Q: What does rVV10 give for trigonal ZrHfGeS6 (No. 156) (in the unit cell of ZrTiGeS6)?
A: The calculated lowest direct band-gap energy E_dir is 1.024 eV.

Task: estimate the DFT-PBEsol result for trigonal beryllium zinc telluride (BeZn2Te3) (No. 156) (under an applied pressure of 0.5 GPa).
Answer: calculated lowest direct band-gap energy E_dir 1.776 eV

Task: estimate the DFT-PBEsol result for tetragonal strontium calcium bismuth oxide (Sr2Ca3Bi2O2) (No. 115).
Answer: mean atomic volume 25.5 A^3/atom

Q: What does DFT (r2SCAN) give for IrPtRu2Ni4Si4 (I4mm) (remark: doubtful: the cells may be in different spin or electronic states, so their differences needn't come from the stated change)?
A: The mass per unit volume is 10.55 g/cc and the ⟨dNN⟩ is 2.327 Å.

Q: What does r²SCAN+D3(BJ) give for monoclinic Sc2InSbTe6 (No. 8)?
A: The average distance from the Sc site to its 6 nearest neighbors is 2.952 Å.

Task: estimate the hybrid DFT (HSE06) result for hexagonal ordered Ti2Ga0.5Al0.5N (No. 187).
Answer: mean atomic volume 12.8 A^3/atom

Task: estimate the DFT-PBEsol result for AgBC4N4 (P-43m) (+1.5% uniaxial strain along [111]) (remark: without LO-TO splitting).
Answer: highest-frequency Γ mode without LO–TO splitting 2269 cm-1

Q: What does SevenNet-l3i5 (machine-learned potential) give for hexagonal Pd2Ge (P-62m) (+5.4% shear strain between [0001] and [11-20])?
A: The strain energy per atom is 6.553 meV/atom and the shear stress component is 2.506 GPa.

Task: estimate the hybrid DFT (HSE06) result for rhombohedral intermetallic V4Mo (No. 166) (under an applied pressure of 4 GPa).
Answer: DOS within ~0.2 eV of EF 0.982 states/eV per atom

Q: What does DFT-PBEsol give for triclinic ordered Si0.5Ge0.5Se2O6 (No. 2)?
A: The arithmetic mean of the Voigt and Reuss shear moduli is 29.81 GPa, the polycrystalline Young's modulus (Hill) is 72.51 GPa, the highest zone-center phonon frequency of the computed cell is 833.3 cm-1, the GeSe2O6–SiSe2O6 mixing energy (P21/c endmembers as reference) is 1.411 meV/atom, the VRH Poisson's ratio is 0.216 and the longitudinal acoustic velocity (polycrystalline average) is 4.446 km s⁻¹.

Task: estimate the MS2 result for trigonal intermetallic Ru2Al7 (No. 162) (remark: doubtful).
Answer: DOS within ~0.2 eV of EF 0.533 states/eV per atom

Q: What does BEEF-vdW give for trigonal InSiS3 (No. 162)?
A: The calculated energy band gap is 1.38 eV.

In experiments on Sb2Te3 (R-3m), the band gap is 0.28 eV.
Task: estimate the DFT (r2SCAN) result for monoclinic antimony telluride (No. 12).
Answer: calculated energy band gap 0.37 eV

Q: What does hybrid DFT (HSE06) give for monoclinic Li2TlAlSe2S2 (No. 5)?
A: The calculated energy band gap is 2.09 eV.

Measurements on unstrained V2O3 (R-3c) find an ordered moment of 1.2 μB (for V).
Q: What does hybrid DFT (HSE06) give for corundum V2O3 (R-3c) (-1% biaxial strain in the (10-10) plane)?
A: The largest atomic spin magnetic moment is 1.661 Bohr magnetons.

Q: What does DFT (r2SCAN) give for trigonal ordered Ga0.25Al0.75As0.75Sb0.25 (No. 156)?
A: The a-axis lattice constant is 4.089 Å, the c-axis lattice parameter is 13.50 Å, the mass per unit volume is 4.224 g/cc and the ⟨dNN⟩ is 2.486 Å.

Experimentally, unstrained V3Si (Pm-3n) has a volume of 13.24 Å³/atom (diffraction).
Q: What does AM05 give for A15 trivanadium silicide (ε_[111] = -0.8%, uniaxial)?
A: The mean atomic volume is 12.5 A^3/atom.

Q: What does DFT-PBEsol give for Ni4CuAl3 (P4/mmm)?
A: The mean atomic volume is 11.5 A^3/atom.

Q: What does DFT (LDA) give for trigonal intermetallic Ni2CuAl3 (No. 164)?
A: The DOS within ~0.2 eV of EF is 0.253 states/eV per atom.

Q: What does DFT-PBEsol give for tetragonal ordered Mg0.25Cd0.25Zn0.5S (No. 111)?
A: The directionally averaged hole effective mass (harmonic mean) is 0.421 m_e, the arithmetic mean of the Voigt and Reuss shear moduli is 24.20 GPa, the polycrystalline Young's modulus (Hill) is 64.92 GPa, the c11 is 85.03 GPa and the c12 is 58.13 GPa.

Q: What does hybrid DFT (HSE06) give for rhombohedral ordered Cd0.4Zn0.6S0.4Se0.6 (No. 160) (remark: doubtful: it includes the strain energy of another functional's geometry)?
A: The ΔHf is -0.80 eV per atom.

Task: estimate the hybrid DFT (HSE06) result for TiMo4Al3 (I4/mmm).
Answer: ΔHf -0.12 eV per atom

Q: What does hybrid DFT (HSE06) give for L12 NbRh3 (-1.5% isotropic strain within the (110) plane) (remark: without LO-TO splitting)?
A: The highest-frequency Γ mode without LO–TO splitting is 257 cm-1.

Task: estimate the DFT (LDA) result for YGe3 (Pm-3m).
Answer: mean atomic volume 18.7 A^3/atom

Experiment gives MoNi3 (Pmmn) a volume of 11.90 Å³/atom (diffraction).
Q: What does EAM (force field) give for D022 MoNi3 (No. 139)?
A: The mean atomic volume is 11.9 A^3/atom.

Q: What does HISS+SOC give for Ba2LuPO6 (Fm-3m)?
A: The calculated energy band gap is 7.17 eV.

Q: What does PBEsol+D3(BJ) give for Al2AsSb (P-4m2) (-1.5% uniaxial strain along [110])?
A: The calculated lowest direct band-gap energy E_dir is 0.612 eV.

Q: What does MS1 give for Ba2CaZn3O3S3 (R3) (-4.5% biaxial strain in the (0001) plane)?
A: The calculated lowest direct band-gap energy E_dir is 3.307 eV.

Q: What does HSE06+BSE give for monoclinic ordered YTa0.5Nb0.5O4 (No. 3)?
A: The binding energy of the lowest Q = 0 exciton is 1.144 eV, the energy of the first bright exciton is 4.963 eV and the n at 589 nm including e–h interaction is 2.216.

Task: estimate the BEEF-vdW result for PtS (P42/mmc) (-1.5% uniaxial strain along [100], other dimensions held).
Answer: strain energy per atom 2.665 meV/atom and uniaxial tensile stress (negative in compression) -2.891 GPa

Q: What does rVV10 give for hexagonal TiWS2Te2 (No. 187) (ε_[11-20] = +1%, uniaxial) (remark: without LO-TO splitting)?
A: The highest-frequency Γ mode without LO–TO splitting is 341 cm-1.

Task: estimate the DFT-PBEsol result for MgGeS3 (R-3).
Answer: mean atomic volume 18.8 A^3/atom